Compound  Symmetry  Theory  Average volume per atom [A^3/atom]  lab value
γ-iron orthosilicate  Fd3̄m  DFT-PBEsol  9.7  volume = 9.98 Å³/atom (296 K, diffraction)